DFT results

Crystal; Symmetry; Theory; Result; lab value
hexagonal intermetallic CaLa₂Mg₆; P6/mmm; r²SCAN; formation energy from the elements -0.09 eV atom⁻¹; -
tetragonal Mn₂La₂O₃Se₂; I4/mmm; r²SCAN; "Néel point 158 K; T_MF 518 K; Weiss constant θ -892 K; energy width of the spin-wave spectrum 52 meV; fastest spin-wave speed 15 km/s"; Néel temperature 168.1 K (by neutron diffraction, on a powder)
CaSn(SO4)2; P-3m1; r²SCAN shifted to the HSE06 gap; "refractive index n (λ → ∞) 1.73; ε_∞ 3.00; refractive index at 589 nm 1.76; long-wavelength birefringence 0.060; refractive-index anisotropy at 589 nm 0.058; Abbe's number 32"; -
K3Rh(C2O4)2Cl2·4H2O; C2/m; r²SCAN + spin-orbit coupling; "VB spin splitting 0.00 meV; k-linear spin-splitting coefficient of the valence band 0.00 eV Å; conduction band spin-splitting energy 0.00 meV; conduction-band spin-splitting constant α 0.00 eV Å"; -